Simulation summary

orthorhombic Al<sub>3</sub>Mo (Immm) by r2SCAN → atomic volume 15.0 Å3/atom [lab value: Al3Mo (Cm): volume = 15.11 Å³/atom (diffraction)]
monoclinic Pd<sub>2</sub>Mg<sub>2</sub>Si (C2/c) by r2SCAN → atomic volume 16.8 Å3/atom
HfW2GaC2 (P63/mmc) by r2SCAN → atomic volume 12.8 Å3/atom
Na2AlSi3ON5 (P21) by r2SCAN → atomic volume 10.8 Å3/atom